DFT results

With PBEsol, we obtain for rhombohedral La3 O3 Se1 [R3̄, #148] a single-crystal elastic constant C13 of 52.57 GPa, a single-crystal elastic constant C33 of 126.9 GPa, a single-crystal elastic constant C44 of 49.51 GPa and an isotropic Poisson ratio (VRH) of 0.283.
With PBEsol, we obtain for Ta substituting for Sc in Sc2Se [P63/mmc] (1 in 16) a N(E) within ~0.4 eV of E_F of 1.182 states/eV per atom.
Calculations on the neutral point defect V_{Hf} in orthorhombic hafnium tungsten silicide (HfWSi) [Pnma, #62] (24-atom supercell, referenced to the pure elements) with MACE-MPA-0 (machine-learned potential) yield a formation enthalpy of 4.01 eV.
Calculations on the point defect Ga_{In} in orthorhombic bismuth indium selenide (Bi₃InSe₆) [Cmc2₁, #36] (site fraction 1/4) with MACE-MPA-0+D3(BJ) (machine-learned potential) yield a substitutional energy of -0.21 eV.
With PBEsol, we obtain for the (112̄0) facet of trigonal lithium barium aluminum fluoride (LiBaAlF₆) [P312, #149] (t_film = 10.3 Å) a VBM depth below vacuum of 7.94 eV.
With PBEsol, we obtain for the (010) surface of CaAgSb [Pnma] (6.8 Å film) a calculated minimum direct band gap of 0.385 eV.
Calculations on tetragonal ZrCr₂Al₄ intermetallic [I4/mmm, #139] with r2SCAN yield a N(E) within ~0.2 eV of E_F of 0.674 states/eV per atom.
Calculations on Sb substituting for Sn in TiSnSe4 [P-3m1] (1 in 6) with LDA (remark: doubtful: it includes the strain energy of another functional's geometry) yield a substitutional energy of 0.67 eV.
With HSE12s, we obtain for MnAl6Si2 [P-62m] a N(E) within ~0.2 eV of E_F of 0.227 states/eV per atom.
Calculations on orthorhombic TiNb₂Mo₃ intermetallic [Amm2, #38] with PET-MAD-S 1.6 (machine-learned potential) yield a bulk modulus B_0 of 153 GPa.
Calculations on the neutral point defect Zn_{Ca} in tetragonal calcium silver zinc germanide (Ca₂AgZn₄Ge₃) [P4̄m2, #115] (supercell size: 30 atoms) with r2SCAN yield a N(E) within ~0.4 eV of E_F of 0.239 states/eV per atom.
Calculations on the point defect Pd_{Au} (site 1 of 2) in triclinic AuCuSn₂ intermetallic [P1̄, #2] (site fraction 1/6) with r2SCAN yield a substitutional energy of -0.74 eV.
With HSE06, we obtain for the neutral point defect V_{Ag} (site 2 of 3) in monoclinic Pt₂Ag₃ intermetallic [P2/m, #10] (supercell size: 30 atoms) a N(E) within ~0.4 eV of E_F of 0.346 states/eV per atom.
Calculations on triclinic Al2 Cs2 O9 P2 [P1̄, #2] with HISS yield a calculated largest gap near E_F of 7.777 eV and a calculated energy gap between occupied and unoccupied states of 7.777 eV.
Calculations on the point defect Fe_{In} (site 1 of 3) in triclinic As2 B1 In3 Sb2 [P1, #1] (site fraction 1/12) with r²SCAN+rVV10 (remark: doubtful: the moment doesn't fit the electron count, so bands are partly filled on this k-mesh) yield a net μ_spin per cell of 3.811 μB and a largest on-site spin moment of 3.275 μB.
With LDA, we obtain for Na4Cd4AsP3 [P-43m] an excess enthalpy over a mechanical mixture of F4̄3m NaCdAs and F4̄3m NaCdP of 2.455 meV per atom.
Calculations on the (100) facet of tetragonal hafnium nickel zinc nitride (Hf₂NiZnN) [P4/nmm, #129] (t_film = 11.9 Å) with HSE06 yield an electron work function of 3.74 eV.
Calculations on the (010) facet of monoclinic Sc6 Se1 Te2 [C2/m, #12] (t_film = 5.7 Å) with vdW-DF-cx (remark: doubtful: it includes the strain energy of another functional's geometry) yield a surface energy of 1.33 J m-2.
Calculations on a neutral Zn vacancy (4-fold site) in Sr2Au4AgZn3 [P-4m2] (30-atom cell, from the pure elements) with HSE06 (remark: doubtful: it includes the strain energy of another functional's geometry) yield a formation enthalpy of 0.81 eV.
With TASK, we obtain for the (110) facet of tetragonal TiPtAu intermetallic [I4mm, #107] (t_film = 7.1 Å) an electron work function of 4.30 eV.
Calculations on L12 Fe₃Ga with r2SCAN yield a N(E) within ~0.4 eV of E_F of 0.453 states/eV per atom, a spin polarization P close to the Fermi level of -44.77 % and a largest on-site spin moment of 2.586 μB. When Fe3Ga (Fm-3m) is measured, the ordered moment is 1.7 μB (for Fe).
Calculations on Mg substituting for Bi (site 1 of 2) in Sr2Bi2O5 [P21/m] (1 in 8) with HSE06 yield a calculated largest gap near E_F of 2.567 eV, a calculated energy gap between occupied and unoccupied states of 0.786 eV, a net μ_spin per cell of 1 μB and a largest on-site spin moment of 0.441 μB.
Calculations on the point defect Bi_{Cd} in tetragonal Cd1 Mg1 P4 Si2 [I4̄, #82] (site fraction 1/4) with PBEsol yield a substitutional energy of 2.10 eV.
With LDA, we obtain for the point defect Ge_{Si} in wurtz-stannite Cu₂CdSiS₄ (site fraction 1/4) a calculated largest gap near E_F of 0.724 eV and a calculated energy gap between occupied and unoccupied states of 0.724 eV. As measured, undoped Cu2CdSiS4 (wurtz-stannite, Pmn21) has a band gap of 2.45 eV (300 K, indirect).